Computed values

| Formula | Space group | Case | Functional | Remark | Result | measured |
|---|---|---|---|---|---|---|
| Ba2GaAl | R3m | ε_biax = +3% in the (0001) plane | GGA-PBEsol | doubtful | avg. Fermi velocity v_F 2.343 10⁵ m/s | - |
| ScAlN2 | P3m1 | ε_biax = -1% in the (11-20) plane | LDA | - | computed electronic band gap 3.11 eV | - |
| SrNbNO2 | Ima2 | - | HSE | - | lowest zone-center optical phonon frequency (negative if imaginary) -76.76 cm-1 | - |
| SiCO4 | C2221 | - | HSE06+BSE | - | E_b^exc of the direct-exciton ground state 1.070 eV; first bright exciton energy E_X 7.662 eV; index of refraction at 589 nm (excitons included) 1.691 | - |
| InAl3P2Sb2 | Cm | ε_biax = +1% in the (001) plane | r2SCAN+SOC | - | E(ε) − E(0) 1.873 meV/atom; mean in-plane normal stress in the tension-positive convention 1.151 GPa | - |
| TaCu3 | Fm-3m | - | LDA | - | enthalpy of formation 0.10 eV atom⁻¹ | - |
| InB4PSb4 | I-4 | - | BEEF-vdW | - | directional harmonic mean hole mass ⟨1/m_h*⟩⁻¹ 0.218 m_0 | - |
| Ga7P5As2 | R3m | lattice fixed to that of Al7P5As2 | r²SCAN | - | lowest zone-center optical phonon frequency (negative if imaginary) 42.83 cm-1; one-third of the trace of the high-frequency dielectric tensor 9.998; long-wavelength index of refraction (isotropic average) 3.162 | - |
| Ti2RhPtGa2 | P-6m2 | - | LAK | - | electronic density of states near the Fermi level (within about 0.2 eV) 0.571 states/eV per atom | - |
| Ti2Sn2Te3SSe4 | P1 | - | HSE | - | a 6.782 Å; b-axis lattice constant 6.955 Å; unit-cell parameter c 8.789 Å; density 4.355 g/cm^3; mean nearest-neighbour (NN) spacing 2.441 Å; minimum first-shell distance around S 2.262 Å | - |
| Zr8LiPdAg2 | I4/mmm | +4.5% [100]/[001] shear strain | HSE12 | - | computed electronic band gap 0.00 eV | - |
| wurtzite MgTe | P63mc | +3% biaxial strain in the (0001) plane | HSE | - | mean atomic volume 34.8 Å^3/atom | unstrained MgTe (P63mc): volume 33.00 Å³/atom (diffraction) |
| SrPtZn | P4/nmm | - | HSE | - | electronic density of states near the Fermi level (within about 0.2 eV) 0.282 states/eV per atom | - |
| Mg2Zn4S2Te3Se | C2 | - | LDA | - | mean atomic volume 25.0 Å^3/atom | - |
| K2ScSbTe3S | Pm | +2.4% uniaxial strain along [001], other dimensions held | MACE-MPA-0 (machine-learned potential) | - | E(ε) − E(0) 2.760 meV/atom; applied uniaxial stress (σ > 0 for tension) 1.102 GPa | - |
| HgGaAlS3Se | P1 | ε_biax = -3% in the (010) plane | MVS | - | computed electronic band gap 2.72 eV | - |
| In2Ga2AsSb2P | Pm | - | GGA-PBEsol | - | polycrystalline shear modulus in the Voigt-Reuss-Hill approximation 28.00 GPa; isotropic Young's modulus in the Voigt–Reuss–Hill (VRH) scheme 71.77 GPa; highest phonon frequency at q = 0 for the cell used in the calculation 306.1 cm-1; mixing energy relative to In2Ga2AsSb3 and In2Ga2AsP3 in the Pm structure 31.67 meV/atom; VRH Poisson's ratio 0.281; calculated Vickers hardness (empirical relation) 4.229 GPa | - |
| MgZn4Te5 | I-4m2 | - | r2SCAN+rVV10 | - | average electron effective mass 0.13 m_0 | - |
| YZr2N3 | I4/mmm | ε_biax = -0.5% in the (001) plane | r²SCAN | - | a 3.295 Å; unit-cell parameter c 14.04 Å; density 6.827 g/cm^3; mean nearest-neighbour (NN) spacing 2.284 Å; minimum first-shell distance around Y 2.330 Å; maximum distance from Y to its first-shell neighbors 2.401 Å | - |
| PbSbNO2 | Ima2 | - | GGA-PBEsol | - | lowest zone-center optical phonon frequency (negative if imaginary) -90.96 cm-1 | - |
| CsK3Au2Bi2 | Pm | - | r²SCAN | doubtful | directional harmonic mean hole mass ⟨1/m_h*⟩⁻¹ 1.935 m_0 | - |
| cubic Cs2NaAlF6 | Fm-3m | +1% biaxial strain in the (001) plane | GGA-PBEsol | - | computed electronic band gap 6.93 eV | - |
| Ti2Pt2InSb | I-42d | - | GGA-PBEsol | - | directional harmonic mean hole mass ⟨1/m_h*⟩⁻¹ 0.785 m_0; polycrystalline shear modulus in the Voigt-Reuss-Hill approximation 56.58 GPa; isotropic Young's modulus in the Voigt–Reuss–Hill (VRH) scheme 150.5 GPa; elastic modulus C11 209.7 GPa; elastic modulus C12 117.0 GPa | - |
| ScZnAlO4 | R3m | -2.4% uniaxial strain along [0001] | GGA-PBEsol | - | E(ε) − E(0) 4.494 meV/atom; applied uniaxial stress (σ > 0 for tension) -5.306 GPa | - |
| K2NiF4-type barium orthostannate | - | - | r²SCAN | - | mean atomic volume 16.4 Å^3/atom | volume 16.17 Å³/atom (diffraction) |
| As2Te5 | Fdd2 | - | HSE | - | computed electronic band gap 0.84 eV | - |
| RbAuC2 | P4/mmm | - | TPSS | - | computed electronic band gap 2.18 eV | - |
| Nb3Co2Cu | P-3m1 | +2% strain applied along the [11-20] axis | LDA | - | electronic density of states near the Fermi level (within about 0.2 eV) 0.885 states/eV per atom | - |
| Mg2Zn3S3Se2 | R3m | - | HISS+SOC | - | computed electronic band gap 3.27 eV | - |
| HfTeF2 | R3m | - | PET-MAD-S 1.6 (machine-learned potential) | - | elastic modulus C44 44.50 GPa; VRH Poisson's ratio 0.335; v_L (polycrystal) 4.241 km/s; transverse acoustic velocity v_T in polycrystalline form 2.113 km/s; Debye temperature (elastic) 278.2 K | - |
| Ba3Mg2Cu2Bi4 | P-3m1 | - | WC | - | computed electronic band gap 0.00 eV | - |
| Zr2V2C3Si | Imm2 | - | r²SCAN | - | density 5.746 g/cm^3; mean nearest-neighbour (NN) spacing 2.126 Å; a 4.612 Å; b-axis lattice constant 4.705 Å; unit-cell parameter c 9.282 Å; average of the 6 shortest interatomic distances from the V site 2.298 Å | - |